{"formula": "ordered In0.5Ga0.25Al0.25Sb", "sg": "Cm, #8", "xc": "evGW0@r2SCAN", "calculated band gap E_g [eV]": 0.71}
{"formula": "BaCaHgF6", "sg": "Imm2, #44", "xc": "DD-PBE0", "calculated band gap E_g [eV]": 7.39}
{"formula": "Mg2HfZr3In6", "sg": "I4mm", "case": "at 1.5 GPa", "xc": "DFT-PBEsol", "calculated band gap E_g [eV]": 0.00}
{"formula": "Nb2TaIr", "sg": "P42/mmc", "xc": "HSEsol", "calculated band gap E_g [eV]": 0.00}
{"formula": "Pb4Ge3Si3", "sg": "Imm2", "case": "on the lattice of Sn4Ge3Si3", "xc": "DFT-r2SCAN", "calculated band gap E_g [eV]": 0.00}
{"formula": "Li2NbBiO6", "sg": "R-3, #148", "xc": "DFT-PBEsol", "calculated band gap E_g [eV]": 1.49}
{"formula": "InB4N2As3", "sg": "R3m, #160", "xc": "revTPSS", "calculated band gap E_g [eV]": 0.00}
{"formula": "Nb2W3Cr4", "sg": "P-3m1", "xc": "HSE12s", "calculated band gap E_g [eV]": 0.00}
{"formula": "Cd4Be2STe5", "sg": "P3m1", "xc": "DFT-HSE06", "calculated band gap E_g [eV]": 1.40}
{"formula": "ordered GeSe0.5S0.5", "sg": "Cm, #8", "xc": "ωB97X", "calculated band gap E_g [eV]": 3.54, "experiment": "GeSe0.5S0.5 (alloy, Pnma): band gap 1.38 eV (polarised absorption and photoreflectance)"}
{"formula": "Ti2V3S4Se6", "sg": "P3m1, #156", "xc": "PBEsol+SOC", "calculated band gap E_g [eV]": 0.00}
{"formula": "ordered Cd0.4Zn0.6Te", "sg": "I-4m2, #119", "xc": "r2SCAN0", "calculated band gap E_g [eV]": 2.75, "experiment": "Cd0.4Zn0.6Te (alloy, zincblende, F-43m): optical gap 1.7 eV (film, direct, thermally evaporated, annealed at 400 C in Ar, UV-VIS-NIR spectroscopy)"}